NiCu in Pm-3m
functional: r2SCAN
remark: doubtful: it includes the strain energy of another functional's geometry
energy relative to the P4/mmm structure: 33.39 meV/atom

Cs2InBiCl6 in P4/mmm
functional: PET-OMAD-S (machine-learned potential)
volume: 34 Å³ per atom

CdMnS2 in P3m1
functional: PBE
largest spin moment on one atom: 4.261 μB

Nb2WMo2 in R-3m, biaxially strained by -1% in the (0001) plane
functional: PET-OMAD-S (machine-learned potential)
energy relative to the unstrained cell: 2.643 meV/atom
mean in-plane stress, positive in tension: -2.612 GPa

Cs2Mg2SbBi in P4mm
functional: r2SCAN+SOC
calculated band gap: 0.7 eV

CaCo2S4 in Fd-3m
functional: HSE06
calculated band gap: 2.1 eV

ordered AuCl0.5Br0.5 in P4/mmm
functional: PBEsol
remark: doubtful
density of states within about 0.2 eV of the Fermi level: 0.217 states/eV per atom

Na2MgZnAs2 in P-4m2, -1% biaxial strain in the (001) plane
functional: PET-MAD-S 1.6 (machine-learned potential)
volume: 21 Å³ per atom

SnGe7 in P3m1, -1.5% biaxial strain in the (0001) plane
functional: GFN1-xTB (tight binding)
calculated band gap: 0.0 eV
measured: SnGe7 (alloy, Fd-3m): band gap 0.46 eV (film, 295 K, photoluminescence peak)

perovskite MgGeO3 in Pnma, +3% uniaxial strain along [001], other dimensions held
functional: MACE-MPA-0 (machine-learned potential)
energy relative to the unstrained cell: 8.520 meV/atom
uniaxial stress, positive in tension: 9.216 GPa

half-Heusler ZrCoAs
functional: PBE
remark: doubtful
mean electron mass: 2.34 electron masses

MgIn2GeO6 in P-6m2
functional: MACE-MPA-0 (machine-learned potential)
volume: 12 Å³ per atom